Calculated properties

Crystal, Symmetry, Case, Functional, Remark, Result, lab value
CoNi₂Si₂, I4/mmm, -, r2SCAN meta-GGA, -, total magnetic moment per atom 0.42 Bohr magnetons per atom, -
MgLa2ZrO6, R-3, -, r²SCAN+rVV10, -, hole effective mass (harmonic mean over directions) 1.135 m_0, -
CoSn2, I4/mcm, +2% uniaxial strain along [100], DFT (PBEsol), -, volume per atom 17.9 A^3/atom, unstrained CoSn2 (I4/mcm): volume = 18.42 Å³/atom (diffraction)
ScAuSn5, P4/mmm, -, r²SCAN+SOC, doubtful: it includes the strain energy of another functional's geometry, formation energy from the elements -0.05 eV per atom, -
SO₂, P2₁, at 1 GPa, HSE06+D3, -, computed bandgap energy 4.11 eV, -
Co₃FePdNi₃, P4mm, -, MACE-MPA-0 (machine-learned potential), -, lowest ω_opt(Γ) (< 0 if imaginary) 76.49 cm^-1, -
MgIr₂Ga₂, P4/mbm, at 6 GPa, HSE12s, -, density of states within about 0.2 eV of the Fermi energy 0.197 states/eV per atom, -
Ba2MgS2Br2, I4/mmm, -, r²SCANh, -, computed bandgap energy 3.56 eV, -